Calculations on Ba1 K1 O6 V2 (space group Fm3̄m, No. 225) with GGA-PBEsol yield a D(E) averaged from about 0.2 eV below to about 0.2 eV above E_F of 0.215 states/eV per atom, a VRH shear modulus G of 126.2 GPa, an E_VRH of 310.8 GPa, a C11 of 344.6 GPa, a C12 of 117.3 GPa and a C44 of 135.2 GPa.
With r2SCAN+rVV10, we obtain for CuSiSO2 (space group Pmc21) (at 1 GPa) a D(E) averaged from about 0.2 eV below to about 0.2 eV above E_F of 0.297 states/eV per atom and a spin polarisation in the vicinity of the Fermi level of -72.86 %.
Calculations on TaRu5 (space group Cmmm) (on the lattice of TaNi5) with GGA-PBEsol (remark: without LO-TO splitting) yield a highest phonon wavenumber at q = 0 (without LO–TO splitting) of 346 cm⁻¹.
Calculations on cadmium silicon phosphide chalcopyrite (+1% uniaxial deformation along [100]) with N12 yield a lowest q = 0 optical phonon frequency ν_opt (minus sign if imaginary) of 70.94 cm⁻¹.
With GGA-PBEsol, we obtain for wurtzite-stannite ZnCu₂SiS₄ a V/N of 17.5 Å³ per atom. When it is measured, the volume is 18.26 Å³/atom (296 K, diffraction).
Calculations on Cu1 Li1 Ni4 (space group P2/m, No. 10) with PET-OMat-S (machine-learned potential) yield a V/N of 11.0 Å³ per atom.
Calculations on Hg1 Pb2 S2 Se1 (space group C2/c, No. 15) with GGA-PBEsol (remark: without LO-TO splitting) yield a highest phonon wavenumber at q = 0 (without LO–TO splitting) of 233 cm⁻¹.
Calculations on Ag2 P4 Sn2 Sr3 (space group P3̄m1, No. 164) (in the unit cell of Sr₃Ag₂Zn₂P₄) with HSE06 hybrid DFT yield a theoretical electronic band gap of 0.00 eV.
With HSE06 hybrid DFT, we obtain for ordered Sn₀.₅Ge₀.₅ (space group C2/m, No. 12) (remark: doubtful: it includes the strain energy of another functional's geometry) a formation enthalpy of 0.24 eV per atom.
Calculations on Ir7 Zr1 (space group Fm3̄m, No. 225) with MACE-MPA-0 (machine-learned potential) yield a VRH shear modulus G of 183.3 GPa, an E_VRH of 464.8 GPa, a C11 of 521.9 GPa, a C12 of 239.8 GPa, a C44 of 218.4 GPa and an isotropic Poisson ratio (VRH) of 0.268.
With GGA-PBEsol, we obtain for Ta3 Tl1 (space group P4/mmm, No. 123) (at 4.5 gigapascals) a V/N of 18.1 Å³ per atom.
Calculations on MgMnC2O6 (space group R-3) (-1% biaxial strain in the (10-10) plane) with PET-OMat-S (machine-learned potential) (remark: without LO-TO splitting) yield a highest phonon wavenumber at q = 0 (without LO–TO splitting) of 1412 cm⁻¹.
Calculations on Al3 Ga1 O8 Si1 (space group Cm, No. 8) with DFT-LDA (remark: doubtful: it includes the strain energy of another functional's geometry) yield a formation enthalpy of -3.11 eV per atom.
With GGA-PBEsol, we obtain for Ag4 O3 (space group I4₁/amd, No. 141) (in the unit cell of Cu₄O₃) a theoretical electronic band gap of 0.00 eV.
With r2SCAN meta-GGA, we obtain for zircon-type lutetium orthovanadate (-1.2% uniaxial deformation along [001]) a theoretical electronic band gap of 3.36 eV. In the lab, unstrained LuVO4 (I41/amd) shows a band gap of 3.8 eV (single crystal).
Calculations on Hf2 S3 Se3 Sn1 (space group P3m1, No. 156) with DD-RSH-CAM+SOC yield a theoretical electronic band gap of 0.83 eV.
With MS1, we obtain for Co1 Ga3 La1 (space group I4mm, No. 107) a D(E) averaged from about 0.2 eV below to about 0.2 eV above E_F of 0.763 states/eV per atom.
Calculations on Ga1 Nb2 Sb3 (space group P4̄m2, No. 115) with GGA-PBEsol yield a C33 of 276.5 GPa, a C44 of 79.88 GPa, an isotropic Poisson ratio (VRH) of 0.226, a longitudinal wave speed c_L in a polycrystal of 5.285 km/s, a S-wave velocity of the polycrystalline material of 3.145 km/s and a Debye characteristic temperature from elastic data of 382.3 K.
With GGA-PBEsol, we obtain for Cu2 O5 Zn3 (space group R3m, No. 160) (remark: without LO-TO splitting) a highest phonon wavenumber at q = 0 (without LO–TO splitting) of 505 cm⁻¹.
Calculations on Cd1 Pb1 S1 Se1 (space group P6₃mc, No. 186) (at 1 gigapascals) with rVV10 yield a theoretical minimum direct band gap of 1.162 eV.
With SOGGA, we obtain for ordered AlP₀.₅As₀.₂₅Sb₀.₂₅ (space group I4̄, No. 82) a V/N of 22.8 Å³ per atom.
Calculations on Ag2 Hg1 S3 Se1 Sn1 (space group Cm, No. 8) (+1% uniaxial deformation along [010]) with PET-MAD-S 1.6 (machine-learned potential) yield a lowest q = 0 optical phonon frequency ν_opt (minus sign if imaginary) of 20.57 cm⁻¹.
Calculations on Ge2 Ni1 Pt1 Si2 (space group R3̄m, No. 166) (-1.2% uniaxial deformation along [0001]) with r2SCAN meta-GGA (remark: without LO-TO splitting) yield a highest phonon wavenumber at q = 0 (without LO–TO splitting) of 309 cm⁻¹.
Calculations on Cd2 Hg3 S6 Zn1 (space group Cm, No. 8) with WC yield a formation enthalpy of -0.46 eV per atom.